Simulation summary

1. Ca<sub>4</sub>GeO<sub>6</sub> in #167: DFT-r2SCAN volume 12.4 Å³/atom
2. In<sub>3</sub>Mg<sub>2</sub>Y in #123, spin-orbit: if heavy: anisotropic Eliashberg theory in r²SCAN superconducting temperature by anisotropic Eliashberg theory in r2SCAN, with any correction for spin-orbit coupling 0.2 K
3. barite-type barium chromate, nonmagnetic calculation: r²SCAN+U bulk modulus 55 GPa; vs measured: BaCrO4 (Pnma): bulk modulus = 53 GPa (high-pressure X-ray diffraction in methanol-ethanol)
4. body-centered cubic vanadium: DFT-PBEsol phonon-limited resistivity at 300 K along the best direction 22.14 μΩ cm, ratio of the highest to the lowest resistivity by direction 1.00, phonon-limited resistivity at 77 K by Ziman's formula 2.99 μΩ cm, rise of the phonon-limited resistivity with temperature at 300 K 0.371 % per K, Drude lifetime of the electrons at 300 K 3.1 fs, plasma energy in PBEsol 8.43 eV; vs measured: plasma energy = 4.9 eV (295 K, Drude fit)
5. BaLaRh<sub>4</sub> in #216: DFT-r2SCAN shear modulus 38 GPa, Young's modulus 102 GPa
6. S<sub>2</sub>Sb<sub>5</sub>Se<sub>5</sub> in #164: r²SCAN+rVV10 volume 26.3 Å³/atom
7. Mg<sub>5</sub>Sb<sub>4</sub>Sr in #164: r²SCAN+rVV10 density 4.14 g/cm³, energy above competing phases 8 meV/atom, cohesive energy 2.92 eV/atom
8. Sr4OF6 in P42/nmc: a fit to the RPA's screening (on r²SCAN's bands) inverse range of the screening 1.39 Å⁻¹